Computed values

Experiment gives NiSi2 (Fm-3m) a work function of 5.03 eV. Within DFT (PBE), the CaF2-type nickel disilicide (110) surface (slab thickness = 5.8 Å) is found to have a work function of 4.99 eV. CuAg$_{3}$O$_{2}$ in R$\bar{3}$m, #166 was studied in optB88-vdW (remark: doubtful: the gap is so narrow that the bands may be crossed or inverted), where its theoretical band gap equals 0.07 eV. As measured, CoSi (P213) has a work function of 4.87 eV (polycrystal). the B20 cobalt monosilicide (001) surface (slab thickness = 13.2 Å) was studied in DFT (PBE), where its work function equals 4.53 eV. A two-dimensional (2D) nanosheet of 1T-SnSSe (2-layer slab) was studied in r2SCAN+D3(BJ), where its theoretical smallest direct gap equals 1.490 eV. Within r2SCAN meta-GGA, substitutional O on the N site (next to 6 Zr) in Zr$_{4}$NbN$_{5}$ in C2/m, #12 (10% O doping) is found to have a lattice constant a of 10.71 Å, a lattice constant b of 3.223 Å, a lattice constant c of 7.904 Å, a mean distance from the doped site to its 6 nearest neighbours of 2.387 Å and a change in volume per atom of 0.415 %. GeSi3C3Sn in P3m1 was studied in r2SCAN meta-GGA, where its lattice constant a equals 3.383 Å and its lattice constant c equals 11.38 Å. Measurements on GeS (Pnma) find a band gap of 1.6 eV (nanostructure, 60 layers, absorption edge). Within DFT (PBEsol), a two-dimensional (2D) nanosheet of orthorhombic germanium(II) sulfide in Pnma, #62 (1-layer) is found to have a theoretical band gap of 1.56 eV. A neutral Ga vacancy (site 4 of 4) in Ga$_{2}$AlAs$_{3}$ in P1, #1 (calculated in a cell of 24 atoms) was studied in DFT (PBE) (remark: doubtful), where its net spin moment of the cell equals 0.179 μB and its largest spin moment on one atom equals 0.040 μB. A neutral Se vacancy (site 2 of 3) in ordered In$_{0.5}$Ga$_{0.5}$Se$_{0.75}$Te$_{0.25}$ in P3m1, #156 (biaxially strained by -3% in the (0001) plane (ordered-cell indices), supercell of 32 atoms, chemical potentials of the pure elements) was studied in PET-OMat-S+D3(BJ) (machine-learned potential), where its formation energy equals 1.84 eV. Within DFT-LDA, a sheet of Mg4I5Br3 in Cm (2 layers) is found to have an electron affinity of 3.06 eV. The (101) surface of CuO in P42/mmc (5.1 Å film) was studied in DFT (PBE), where its surface energy equals 0.55 J/m2. Ba6SiGeI4 in Fdd2 was studied in DFT (PBE), where its formation energy equals -1.25 eV/atom. Zr$_{2}$TiNiSi$_{4}$ in Pm, #6 was studied in WC, where its density of states within about 0.4 eV of the Fermi level equals 0.519 states/eV per atom. Experimentally, unstrained GaN (P63mc) has a band gap of 3.39 eV (bulk). Within revTPSS, gallium mononitride in Cmc2$_{1}$, #36 (-1.2% biaxial strain in the (11$\bar{2}$0) plane) is found to have a theoretical widest gap near the Fermi level of 1.875 eV and a theoretical gap between filled and empty levels of 1.875 eV. Within r2SCAN meta-GGA, Ga2AlInP4 in Pm (remark: doubtful: it includes the strain energy of another functional's geometry) is found to have an energy of mixing from GaAlP2 and GaInP2 in the Pm structure of 10.44 meV/atom. Within r2SCAN+D3(BJ), ordered Hf$_{0.8}$Zr$_{0.2}$Se$_{2}$ in P$\bar{3}$m1, #164 is found to have a formation energy of -1.57 eV/atom. Within DFT (PBE), the orthorhombic copper diselenide (100) surface (slab thickness = 7.5 Å) (remark: doubtful: it includes the strain energy of another functional's geometry) is found to have a surface energy of 0.37 J/m2. A neutral Zr-on-Ni antisite in C16 Zr2Ni in I4/mcm (24-atom cell) was studied in DFT (PBE), where its density of states within about 0.4 eV of the Fermi level equals 1.208 states/eV per atom. Within DFT-LDA, substitutional Zn on the Au site in AuInSn$_{2}$ in P$\bar{6}$m2, #187 (25% Zn doping) (remark: doubtful) is found to have a density of states within about 0.4 eV of the Fermi level of 0.528 states/eV per atom. La$_{4}$TeS$_{3}$O$_{4}$ in Cm, #8 was studied in MACE-MPA-0 (machine-learned potential), where its bulk modulus equals 88 GPa. Within rev-vdW-DF2, Zr$_{2}$CN in P4/mmm, #123 is found to have a density of states within about 0.4 eV of the Fermi level of 0.253 states/eV per atom and an energy of mixing from ZrN and ZrC in the Fm-3m structure of -46.27 meV/atom. Within DFT-LDA, ordered BiSb$_{3}$Se$_{0.5}$S$_{5.5}$ in Pm, #6 (remark: doubtful: the gap is so narrow that the bands may be inverted) is found to have an electron effective mass of 0.19 m_e. Within DFT (PBE), V_Ba× (10-fold site) in Ba₃TiMoO₈ in R3m, No. 160 (26-atom cell) (remark: doubtful: the moment doesn't fit the electron count, so bands are partly filled on this k-mesh) is found to have a net spin moment of the cell of 0.839 μB and a largest spin moment on one atom of 0.276 μB. Within DFT (PBEsol), the TaMo$_{4}$ (0001) surface in R$\bar{3}$m, #166 (slab thickness = 13.7 Å) is found to have a density of states within about 0.2 eV of the Fermi level of 0.722 states/eV per atom. Ba2SrP2O8 in R-3m was studied in PBE0, where its theoretical widest gap near the Fermi level equals 8.063 eV and its theoretical gap between filled and empty levels equals 8.063 eV. AgTaS3 in Cmcm was studied in r2SCAN meta-GGA, where its formation energy equals -0.82 eV/atom. A sheet of MgSnI4Br2 was studied in DFT (PBE) (remark: doubtful: the cell and its end members may not have kept one structure), where its energy of mixing from MgSnBr6 and MgSnI6 as such sheets equals 2.371 meV/atom. Within r2SCAN meta-GGA, Re substituting for W in CoWP in Pnma (1 in 8) is found to have a substitution energy of 0.22 eV. the ordered Sc$_{0.25}$In$_{0.25}$Al$_{0.5}$N (110) surface in Imma, #74 (slab thickness = 4.3 Å) was studied in DFT (PBEsol), where its surface energy equals 1.08 J/m2. Within PBE+D3(BJ), substitutional Bi on the Te site in tetradymite-type Sb$_{2}$SeTe$_{2}$ in R$\bar{3}$m, #166 (sublattice concentration 1/14) (remark: doubtful) is found to have a substitution energy of 0.65 eV. Within r2SCAN meta-GGA, the CuPt-type In$_{0.5}$Ga$_{0.5}$P (11$\bar{2}$0) surface (slab thickness = 6.0 Å) is found to have a mean distance to the nearest neighbour of 2.385 Å, a distance between the film's outermost nuclei of 4.605 Å and a shortest distance between two atoms of 2.317 Å. Within PET-OMat-S (machine-learned potential), neutral antisite Al on the P sublattice (site 7 of 8) in ordered In$_{0.375}$Al$_{0.625}$P in Cm, #8 (32-atom supercell, elemental reference states) is found to have a formation energy of 3.46 eV.